DFT-r2SCAN gives BaPdZn2In (Imm2) (at 2 GPa) (remark: without LO-TO splitting) a highest phonon wavenumber at q = 0 (without LO–TO splitting) of 182 cm⁻¹.
DFT-PBEsol gives zircon lutetium vanadate (remark: without LO-TO splitting) a highest phonon wavenumber at q = 0 (without LO–TO splitting) of 908 cm⁻¹. As measured, it has a highest zone-centre phonon of 900 cm⁻¹ (single crystal, polarized micro-Raman spectroscopy).
DFT-PBEsol predicts that monoclinic Cs$_3$RbAu$_2$P$_2$ (cesium rubidium gold phosphide) (#6) (remark: without LO-TO splitting) has a highest phonon wavenumber at q = 0 (without LO–TO splitting) of 303 cm⁻¹.
DFT-PBEsol gives monoclinic AlGaInYSb$_4$ (#6) (remark: without LO-TO splitting) a highest phonon wavenumber at q = 0 (without LO–TO splitting) of 300 cm⁻¹.
DFT-HSE06 predicts that cubic Mn-Co-Al compound MnCo$_2$Al (#225) (-0.8% isotropic strain within the (001) plane) (remark: doubtful; without LO-TO splitting) has a highest phonon wavenumber at q = 0 (without LO–TO splitting) of 295 cm⁻¹.
DFT-r2SCAN gives orthorhombic ScCuSe$_2$ (scandium copper selenide) (#62) (remark: without LO-TO splitting) a highest phonon wavenumber at q = 0 (without LO–TO splitting) of 288 cm⁻¹.
DFT-r2SCAN gives monoclinic BaAs$_3$ (barium arsenide) (#12) (remark: without LO-TO splitting) a highest phonon wavenumber at q = 0 (without LO–TO splitting) of 251 cm⁻¹.
DFT-PBEsol predicts that tetragonal Zn-Pb-Bi compound ZnPbBi$_2$ (#122) (remark: without LO-TO splitting) has a highest phonon wavenumber at q = 0 (without LO–TO splitting) of 171 cm⁻¹.